First-principles data

Task: estimate the GGA-PBE result for the Mg1 O1(110) surface (Fm-3m, no. 225) (6.0 Å thick film).
Answer: γ_surf 2.12 J m-2
When Mg1 O1 (Fm-3m) is measured, the mean surface energy is 1 J/m² (298 K, in vacuum).

Q: What does GGA-PBE give for the Al2 As1 Bi1(11-20) surface (R3m, no. 160) (6.4 Å thick film)?
A: The γ_surf is 0.47 J m-2.

Q: What does DFT-LDA give for the body-centered tetragonal ZnO(100) surface (5.6 Å thick film)?
A: The γ_surf is 0.77 J m-2.

Task: estimate the GGA-PBEsol result for the B1 TiC(001) surface (12.9 Å thick film).
Answer: γ_surf 1.89 J m-2
In experiments on TiC (Fm-3m), the mean surface energy is 1.19 J/m² (polycrystal).

Task: estimate the GGA-PBE result for CsK3 (P4/mmm).
Answer: N(E) within ~0.4 eV of E_F 0.902 states/eV per atom

Task: estimate the GGA-PBEsol result for the Ni1 Pd1 Si2(100) surface (Pmn21, no. 31) (6.8 Å thick film).
Answer: average nearest-neighbor distance ⟨d_NN⟩ 2.284 Å, extent of the slab's atomic coordinates along the surface normal 4.990 Å and closest atom–atom distance 2.212 Å

Q: What does vdW-DF-cx give for a neutral Hf vacancy (next to 6 N) in Hf3CN2 (P-3m1) (24-atom cell)?
A: The N(E) within ~0.4 eV of E_F is 0.168 states/eV per atom.

Task: estimate the WC result for Li2 Nb1 O6 Ta1 (R3, no. 146).
Answer: V/N 11.2 Å^3/atom

Task: estimate the PW91 result for face-centered cubic Al.
Answer: V/N 16.6 Å^3/atom
Experiment gives Al (Fm-3m) a volume of 16.41 Å³/atom (diffraction).

Task: estimate the GGA-PBEsol result for Fe2Co2PtNi (Amm2).
Answer: N(E) within ~0.2 eV of E_F 0.850 states/eV per atom, spin polarisation of the electronic states near the Fermi level -57.65 % and maximum site-projected spin moment 2.773 μ_B

Q: What does GGA-PBEsol give for the Cu1 Ni2(100) surface (I4/mmm, no. 139) (4.9 Å thick film)?
A: The N(E) within ~0.2 eV of E_F is 1.569 states/eV per atom, the spin polarisation of the electronic states near the Fermi level is -75.56 % and the maximum site-projected spin moment is 0.667 μ_B.

Task: estimate the DFT-LDA result for an antimony-on-tin substitution (site 3 of 3) in Hf1 S8 Sn3 (Cm, no. 8) (site fraction 1/6) (remark: doubtful: the moment doesn't fit the electron count, so bands are partly filled on this k-mesh).
Answer: total magnetic moment per cell 0.557 μ_B and maximum site-projected spin moment 0.087 μ_B

Task: estimate the HSE result for the NiAs-type CrTe(11-20) surface (P63/mmc, no. 194) (6.1 Å thick film).
Answer: maximum site-projected spin moment 3.926 μ_B

Q: What does GGA-PBEsol give for La1 Nb1 O4 (I41/a, no. 88)?
A: The V/N is 13.8 Å^3/atom.
In the lab, La1 Nb1 O4 (C2/c) shows a volume of 13.95 Å³/atom (diffraction).

Q: What does GGA-PBEsol give for the wurtzite-derived MgGeN2(010) surface (6.6 Å thick film)?
A: The average nearest-neighbor distance ⟨d_NN⟩ is 1.860 Å, the extent of the slab's atomic coordinates along the surface normal is 5.321 Å and the closest atom–atom distance is 1.749 Å.

Task: estimate the GGA-PBEsol result for the Al1 Ga1 N2(010) surface (Cm, no. 8) (7.9 Å thick film).
Answer: electron affinity (EA) 3.66 eV

Task: estimate the GGA-PBE result for the As1 Ga3 P1 Sb1(11-20) surface (P3m1, no. 156) (4.0 Å thick film).
Answer: electron affinity (EA) 3.55 eV

Q: What does DFT-LDA give for a neutral tin vacancy in Ge1 O6 Sn1 Zn2 (R3, no. 146) (40 atoms per supercell, pure elements as reference) (remark: doubtful: it includes the strain energy of another functional's geometry)?
A: The formation energy is 9.44 eV.

Task: estimate the HSE result for the (110) surface of cubic BAs (F-43m) (20.4 Å film).
Answer: computed direct gap E_g,dir 2.284 eV
As measured, bulk BAs (F-43m) has a smallest direct gap of 4.12 eV (298 K, ellipsometry).

Task: estimate the PBE+D3(BJ) result for an antimony-on-selenium substitution (site 5 of 8) in Mo2 Se8 Ta1 W1 (P3m1, no. 156) (site fraction 1/24).
Answer: cell parameter a 3.293 Å, c-axis length 25.81 Å, ⟨d⟩ from the doped site to its 3 NNs 2.916 Å and relative change in volume per atom 0.223 %

Task: estimate the GGA-PBE result for the Al2 Ni1(11-20) surface (P-3m1, no. 164) (9.7 Å thick film).
Answer: computed band gap 0.00 eV

Task: estimate the DFT-LDA result for the t-ZrO2(100) surface (7.2 Å thick film) (remark: doubtful: it includes the strain energy of another functional's geometry).
Answer: γ_surf 1.34 J m-2
In experiments on ZrO2 (tetragonal, P42/nmc), the mean surface energy is 0.9 J/m² (powder, nanostructure, surface enthalpy, nanocrystalline, area from XRD crystallite size, oxide melt solution calorimetry).

Q: What does GGA-PBEsol give for In substituting for Ga (site 3 of 5) in Ga5PAs4 (Cm) (1 in 15)?
A: The energy of substitution is 0.41 eV.

Task: estimate the HSE03 result for a (110) film of LiI (about 10 Å thick).
Answer: ionisation energy 6.21 eV